Simulation summary

r2SCAN+rVV10 predicts that CsCuCd<sub>3</sub>S<sub>4</sub> in P3m1 has a V/N of 24.7 Å3/atom.
PBEsol predicts that ordered AuGa<sub>0.5</sub>Al<sub>1.5</sub> in P-4m2 (wavelength: 633, thickness: 10) has a CIELAB b* of -17, a CIE 1976 a,b chroma of 17, a solar-weighted absorptance of a planar surface of 31 %, a T<sub>vis</sub> (daylight, 10 nm thick film) of 34 %, a spectral width of the hyperbolic region of 0.00 eV and a ΔR between polarizations at 633 nm of 2 points.
r2SCAN+D4 predicts that (HF)<sub>3</sub>(NF<sub>3</sub>) in P1 has a formation energy of -1.20 eV/atom.
r2SCAN, of the electrons alone, at long wavelengths gives Rb<sub>2</sub>HgSnSe<sub>4</sub> in I-42m a refraction index of 2.326 and a Δn of 0.449.
HSE06+D3 predicts that TiSe2 in P63/mmc has a computed band gap of 0.00 eV. As measured, TiSe2 (1T, normal (undistorted) phase, P-3m1) has a band gap of 0.08 eV (single crystal, ARPES).
r2SCAN gives TiCoH3 in Cmcm a highest magnetic moment on any atom of 1.00 μB, a magnetisation μ<sub>0M</sub> of 0.00 T, a magnitude of the spin polarisation of the Fermi-level density of states of 0.0 % and a magnetic energy difference ΔE = E<sub>other</sub> − E<sub>FM</sub> (lowest-energy other order) of -27.7 meV per magnetic atom.
mBJ predicts that Cd<sub>5</sub>Te<sub>4</sub>I<sub>2</sub> in P-4m2 has a computed Tran–Blaha modified Becke–Johnson (TB-mBJ) electronic band gap of 2.04 eV.
r2SCAN predicts that K<sub>2</sub>NiSe<sub>2</sub> in Immm has a clamped-ion dielectric permittivity ε(∞) of 5.73.